Simulation summary

At the HSE06 level, substitutional Bi on the Mn site (Bi_Mn) in betaII-lithium manganese silicate (substituted fraction x = 1/4) shows a calculated largest energy gap near the Fermi level of 2.242 eV, a calculated E_gap (HOMO-LUMO) of 1.835 eV, a total spin moment per cell of 16 μ_B and a maximum site-projected spin moment of 4.549 μ_B.
At the HSE06 level, ordered In0.5Al0.5N in Pmn2_1 shows a calculated largest energy gap near the Fermi level of 2.222 eV and a calculated E_gap (HOMO-LUMO) of 2.222 eV. Measurements on In0.5Al0.5N (alloy, wurtzite, P63mc) find an optical gap of 2.56 eV (film, sputtered on sapphire, degenerate n-type 10^20-10^21 cm-3, Burstein-Moss shifted).
According to DD-r²SCANH, I substituting for Br (site 2 of 2) in Te2Br in Pnma (1 in 16) has a calculated largest energy gap near the Fermi level of 0.843 eV and a calculated E_gap (HOMO-LUMO) of 0.843 eV. In the lab, undoped Te2Br (phase not stated) shows an optical gap of 0.6 eV (powder, diffuse reflectance).
According to revM06, a neutral N self-interstitial (N_i) in BaBe2N2 in I4/mcm (cell size N_atoms = 30) has a calculated largest energy gap near the Fermi level of 3.111 eV, a calculated E_gap (HOMO-LUMO) of 3.111 eV, a total spin moment per cell of 1 μ_B and a maximum site-projected spin moment of 0.310 μ_B.
According to HSE06, substitutional Hf on the In site (Hf_In) in silver indium telluride in I-42d (substituted fraction x = 1/8) (remark: doubtful: the moment doesn't fit the electron count, so bands are partly filled on this k-mesh) has a calculated largest energy gap near the Fermi level of 1.146 eV, a calculated E_gap (HOMO-LUMO) of 0.000 eV, a total spin moment per cell of 0.750 μ_B and a maximum site-projected spin moment of 0.386 μ_B. In the lab, undoped AgInTe2 (I-42d) shows a band gap of 1.04 eV.
At the TASK level, S8Sn3Ti in P-3m1 shows a calculated largest energy gap near the Fermi level of 0.983 eV and a calculated E_gap (HOMO-LUMO) of 0.983 eV.
At the HSE06 level, a neutral P vacancy (site 1 of 3) in In4P3Sb in P1 (32-atom cell) (remark: doubtful: a missing or small moment may come from starting with too little spin, or none) shows a calculated largest energy gap near the Fermi level of 0.385 eV, a calculated E_gap (HOMO-LUMO) of 0.000 eV, a total spin moment per cell of 0.000 μ_B and a maximum site-projected spin moment of 0.000 μ_B.
According to r²SCAN+D3(BJ), the neutral Sr vacancy (V_Sr) (site 2 of 2) in AuP5Sr8 in I-4 (cell size N_atoms = 28) has a calculated largest energy gap near the Fermi level of 1.136 eV and a calculated E_gap (HOMO-LUMO) of 0.000 eV.
According to HSE06, substitutional Cl on the O site (Cl_O) (site 4 of 4) in lithium indium tungstate in C2/c (substituted fraction x = 1/32) has a calculated largest energy gap near the Fermi level of 3.207 eV, a calculated E_gap (HOMO-LUMO) of 1.361 eV, a total spin moment per cell of 1 μ_B and a maximum site-projected spin moment of 0.413 μ_B.
At the r²SCAN0 level, stannite-type Cu2HgSe4Sn shows a calculated largest energy gap near the Fermi level of 1.060 eV and a calculated E_gap (HOMO-LUMO) of 1.060 eV. Experiment gives Cu2HgSe4Sn (I-42m) a band gap of 0.17 eV (stannite, 300 K, direct).
At the SOGGA11-X level, substitutional Te on the Ge site (Te_Ge) (6-fold site) in CaGe2O5 in Pbam (substituted fraction x = 1/8) shows a calculated largest energy gap near the Fermi level of 4.790 eV and a calculated E_gap (HOMO-LUMO) of 4.790 eV.
According to HSE06, the neutral Cs vacancy (V_Cs) in CdCsKSn in Amm2 (cell size N_atoms = 32) has a calculated largest energy gap near the Fermi level of 0.227 eV and a maximum site-projected spin moment of 0.197 μ_B.
At the BEEF-vdW level, Sb substituting for Te in TeI4 in P-1 (1 in 6) shows a calculated largest energy gap near the Fermi level of 1.040 eV and a calculated E_gap (HOMO-LUMO) of 0.000 eV.
At the HSE12 level, As3NSn2Zn2 in C2 shows a calculated largest energy gap near the Fermi level of 0.626 eV and a calculated E_gap (HOMO-LUMO) of 0.626 eV.
At the HSE06 level, AlGa4InP6 in Pmm2 shows a calculated largest energy gap near the Fermi level of 2.207 eV and a calculated E_gap (HOMO-LUMO) of 2.207 eV.
At the HSE06+D3(BJ) level, Bi2Sb2SeTe5 in C2/m shows a calculated largest energy gap near the Fermi level of 0.389 eV and a calculated E_gap (HOMO-LUMO) of 0.389 eV.
According to HSE06, 2H-barium nickelate in P6_3/mmc has a calculated largest energy gap near the Fermi level of 3.328 eV and a calculated E_gap (HOMO-LUMO) of 3.328 eV.
At the PBEsol level, substitutional Cl on the Te site (Cl_Te) (site 1 of 6) in Cd4HgMgTe6 in Cm (substituted fraction x = 1/18) shows a calculated largest energy gap near the Fermi level of 0.533 eV and a calculated E_gap (HOMO-LUMO) of 0.000 eV.
At the HSE06 level, ordered GaAs0.8Sb0.2 in I-4m2 shows a calculated largest energy gap near the Fermi level of 0.952 eV and a calculated E_gap (HOMO-LUMO) of 0.952 eV.
According to PBEsol, substitutional Li on the Sn site (Li_Sn) in pyrite-type tin dioxide in Pa-3 (substituted fraction x = 1/16) has a calculated largest energy gap near the Fermi level of 0.867 eV and a calculated E_gap (HOMO-LUMO) of 0.000 eV. As measured, undoped SnO2 (rutile, P42/mnm) has a band gap of 3.62 eV (298 K).
At the r²SCAN+rVV10 level, RuPb3O6 in Cmc21 shows a calculated largest energy gap near the Fermi level of 0.760 eV and a calculated E_gap (HOMO-LUMO) of 0.760 eV.
According to PBEsol, ordered Ba0.8Sr0.2O in I4/m has a calculated largest energy gap near the Fermi level of 1.976 eV and a calculated E_gap (HOMO-LUMO) of 1.976 eV.
At the r²SCAN+rVV10+SOC level, Mo3S4Se4W in Pmm2 shows a calculated largest energy gap near the Fermi level of 0.887 eV and a calculated E_gap (HOMO-LUMO) of 0.887 eV.
At the GW (G₀W₀@r²SCAN) level, the neutral O interstitial (O_i) in InN7Sc6 in R-3 (cell size N_atoms = 28) shows a calculated largest energy gap near the Fermi level of 2.154 eV and a calculated E_gap (HOMO-LUMO) of 2.154 eV.